Calculated properties

We ran GGA-PBEsol on monoclinic Nb3CoNi4Si4 in Pm and found that its computed band gap is 0.00 eV.
We ran PBE+D4 on orthorhombic Si2N2O in Cmc21 (-3% biaxial strain in the (001) plane) and found that its computed direct band gap is 5.517 eV.
When WNbSi4 in I41/amd is calculated with MACE-MPA-0 (machine-learned potential), the lowest q = 0 optical phonon frequency ν_opt (minus sign if imaginary) is 123.5 1/cm.
We ran GGA-PBE on rhombohedral SnSi6C7 in R3m (at 4 GPa) and found that its change in cell volume is -1.958 %.
When tetragonal Zr3NbN4 in I4/mmm is calculated with optB88-vdW (remark: doubtful: it includes the strain energy of another functional's geometry), the ΔE relative to the P4/mmm configuration is 0.122 meV atom⁻¹.
When monoclinic ordered MgS0.25Se0.75 in Cm (Cm order with 46% unlike pairs) is calculated with GGA-PBE (remark: doubtful: it includes the strain energy of another functional's geometry), the ΔE relative to the Pm configuration is -0.160 meV atom⁻¹.
When trigonal NbMo3N4 in P-3m1 is calculated with GGA-PBE, the electronic density of states near the Fermi level (within about 0.4 eV) is 0.457 states/eV per atom.
We ran PET-MAD-S 1.6 (machine-learned potential) on monoclinic ordered Ge0.75Si0.25 in C2/m (-2% biaxial strain in the (001) plane) and found that its cell volume per atom is 21.6 A^3/atom.
When PbSi3C3Sn in Pmm2 is calculated with LAK, the electronic density of states near the Fermi level (within about 0.2 eV) is 0.147 states/eV per atom.
We ran GGA-PBE on orthorhombic Pb2SbVO6 in Amm2 (+2.25% biaxial strain in the (100) plane) and found that its ε⊥ (normal to the (100) plane) is -0.873 %.
We ran TPSS on D023 HfAl3 and found that its electronic density of states near the Fermi level (within about 0.2 eV) is 0.288 states/eV per atom.
When Au4NBr in P-43m is calculated with revPBE, the electron effective mass m* is 0.37 m₀.
We ran LDA (VWN) on L21 YbAu2In (-0.75% biaxial strain in the (111) plane) and found that its electronic density of states near the Fermi level (within about 0.2 eV) is 1.153 states/eV per atom and its mean Fermi velocity ⟨vF⟩ is 3.378 10⁵ m/s.
When monoclinic ordered Ge0.25Si0.75O2 in C2 is calculated with PBE+D3(BJ), the electron effective mass m* is 0.58 m₀.
When monoclinic Pb5CdTe6 in C2/m (+4.5% uniaxial strain along [010]) is calculated with LAK, the strain energy is 3.574 meV atom⁻¹ and the uniaxial stress (tension positive) is 1.142 GPa.
When monoclinic ordered VSe0.5Te0.5 in C2/m is calculated with GGA-PBEsol (remark: doubtful), the cell parameter a is 13.50 Å.
We ran DFT-LDA on Rh in Fm-3m and found that its cell volume per atom is 13.3 A^3/atom. Experimentally, it has a volume of 13.75 Å³/atom (diffraction).
We ran GGA-PBEsol on tetragonal InGa2B2P5 in I-4m2 (+1% biaxial strain in the (001) plane, other dimensions held) and found that its strain energy is 2.124 meV atom⁻¹ and its average in-plane stress (σxx + σyy)/2 (tensile > 0) is 2.162 GPa.
When GaBi in P63/mmc is calculated with DFT-LDA, the ΔHf is 0.12 eV/atom.
We ran GGA-PBE on cubic BaCaYTaO6 in F-43m and found that its lowest q = 0 optical phonon frequency ν_opt (minus sign if imaginary) is -189.3 1/cm and its relative permittivity εr (electronic contribution, averaged over directions) is 4.551.
When willemite-II Si3N4 in I-43d (+2.4% biaxial strain in the (111) plane, other dimensions held) is calculated with PET-OMAD-S (machine-learned potential), the strain energy is 20.92 meV atom⁻¹ and the average in-plane stress (σxx + σyy)/2 (tensile > 0) is 13.95 GPa.
When rhombohedral SmLa in R-3m is calculated with SevenNet-0 (machine-learned potential) (remark: without LO-TO splitting), the maximum zone-center phonon frequency (no LO-TO splitting) is 68 1/cm.
We ran r2SCAN meta-GGA on VO2(B) in C2/m and found that its electronic density of states near the Fermi level (within about 0.4 eV) is 0.371 states/eV per atom, its spin polarisation near the Fermi level is 99.97 % and its maximum spin magnetic moment on a single atom is 1.175 Bohr magnetons.
We ran DFT-LDA on rhombohedral Tl3BiSe3 in R3m and found that its electron effective mass m* is 0.37 m₀.